We ran RPBE on the (0 0 1) SmCo2Ge2 surface (I4/mmm) and found that its RPBE adsorption energy of H is -0.18 eV, its RPBE adsorption energy of S is -2.57 eV and its hydrogen adsorption energy minus sulfur adsorption energy calculated with the RPBE functional is 2.40 eV.
When Lu6CoV5O22(O2) (Imm2) is calculated with r2SCAN+U, the maximum local magnetic moment is 2.68 μB, the saturation magnetic polarisation Js is 0.00 T and the min(E_non-FM) − EFM is -8 meV per magnetic atom.
We ran HSEsol on olivine-type Ca2SiSe4 and found that its ΔEf is -1.5 eV per atom.
When a (3 3 1) slab of Ca2As2O7 (dicalcium diarsenate) (Fd-3m) is calculated with DFT-r2SCAN, the specific surface energy is 1.1 J m-2.
We ran DFT-HSE06 on BaTiN2 (P21/c) and found that its calculated minimum direct band gap is 2.56 eV and its calculated fundamental gap including spin–orbit effects is 2.56 eV.
We ran DFT-HSE06 on K2GeTeS2 (C2/m) and found that its calculated minimum direct band gap is 2.43 eV and its calculated fundamental gap including spin–orbit effects is 2.12 eV.
When FeCoSi (Pnma) is calculated with DFT-r2SCAN, the magnetization M is 1.1 μB/atom.
When RbTh2P3 (P6_3/mmc) is calculated with HSEsol, the calculated band gap is 1.3 eV.
We ran DFT-PBEsol on Nb15MnC16 (Im-3m) and found that its modulus of elasticity in shear is 202 GPa and its elastic modulus (E) is 498 GPa.
When Fe2Cu (C2/m) is calculated with DFT-r2SCAN, the volume per atom is 12 Å³/atom.
When Sc3V6C8 (P31m) is calculated with DFT-r2SCAN, the mass density is 4.98 g/cm^3, the formation energy with respect to competing phases is 31 meV/atom, the E_coh is 6.57 eV per atom and the Fermi-level density of states is 0.24 per eV per atom.
We ran DFT-r2SCAN on Mn3Al2B2 (Cmmm) and found that its incompressibility is 119 GPa.
We ran DFT-HSE06 on Ba5MgSc2Mo2O15 (Immm) and found that its volume per atom is 14 Å³/atom.
When NdTbGaAlO6 (P-1) is calculated with DFT-HSE06, the ΔEf is -3.1 eV per atom.
We ran DFT-r2SCAN on Fe5Co6Ga (Immm) and found that its maximum local magnetic moment is 3.09 μB, its saturation magnetic polarisation Js is 2.10 T, its abs(P(EF)) is 56 % and its min(E_non-FM) − EFM is 198 meV per magnetic atom.
We ran DFT-r2SCAN on Ca23PbW7PoO48 (P-1) and found that its average sound velocity vm is 3.90 km s⁻¹, its max. P-wave velocity VP over all directions is 6.72 km s⁻¹, its minimum sound velocity over all directions is 3.19 km s⁻¹, its characteristic acoustic impedance of the polycrystalline material is 34.3 MRayl and its amorphous limit of the lattice thermal conductivity at 300 K from the Cahill model is 1.13 W m-1 K-1.
When Ca4TiSn3O12 (P-1) is calculated with r2SCAN (on a learned potential's structures, which DFT didn't relax again where its forces were small, with any size correction from that potential's own relaxations), the interstitial Cu migration barrier along the lowest-energy path is 0.84 eV.
We ran the study of adsorption in HSE06 (starting from r2SCAN's structures) on the (0 0 1) IrCu surface (C2/m) and found that its HSE06-calculated hydrogen adsorption energy ΔE_H is -0.32 eV, its E_ads of CO (HSE06) is -0.71 eV and its ΔE_ads(H) − ΔE_ads(CO) (HSE06) is 0.40 eV.
When ZrO2 (zirconium oxide) (Pca2_1) is calculated with DFT-HSE06, the calculated minimum direct band gap is 5.63 eV. Measurements on ZrO2 (monoclinic, P21/c) find a smallest direct gap of 5.3 eV (electron energy loss spectroscopy).
When LiLaYTiO5Cl (P4/nmm) is calculated with r2SCAN+rVV10, the ΔEf is -3.4 eV per atom.
We ran DFT-r2SCAN on Ti6PdAu (P4/mmm) and found that its volume per atom is 17 Å³/atom.
When RbTi5O8 (Cm) is calculated with DFT-r2SCAN (remark: the magnetic order is undecided), the magnetization M is 0.1 μB/atom.
We ran DFT-r2SCAN on the (11-23) surface of MgNi7Ti4O16 (R-3m) (remark: may be polar) and found that its specific surface energy is 1.7 J m-2.
When ordered Hf0.5Ti0.5Au (P4mm) is calculated with DFT-r2SCAN, the volume per atom is 18 Å³/atom.
We ran DFT-r2SCAN on Li3Nb16O32 (P-1) and found that its volume per atom is 11 Å³/atom.
When Ge2Ru3O10 (P-42_1m) is calculated with DFT-r2SCAN, the ΔEf is -1.4 eV per atom.
We ran DFT-r2SCAN on Ti4Ru3Pt (Pmmm) and found that its ΔEf is -0.8 eV per atom.
We ran DFT-r2SCAN on Mn16Ni47B (I4/mmm) and found that its mass density is 8.54 g/cm^3, its formation energy with respect to competing phases is 26 meV/atom, its E_coh is 4.51 eV per atom and its Fermi-level density of states is 0.47 per eV per atom.
When Zn3(OH)2Se2 (Fdd2) is calculated with r2SCAN+rVV10, the incompressibility is 64 GPa.
We ran the study of adsorption in HSE06 (starting from r2SCAN+rVV10's structures) on the (0001) Ir7N2 surface (P-3m1) and found that its HSE06-calculated hydrogen adsorption energy ΔE_H is -1.33 eV.
We ran DFT-r2SCAN on the (100) surface of Os4GeSi3 (P21) and found that its specific surface energy is 1.9 J m-2.
We ran r2SCAN+U+rVV10 on MgTiMo(PO4)3 (R3c) and found that its mass density is 3.37 g/cm^3 and its formation energy with respect to competing phases is 42 meV/atom.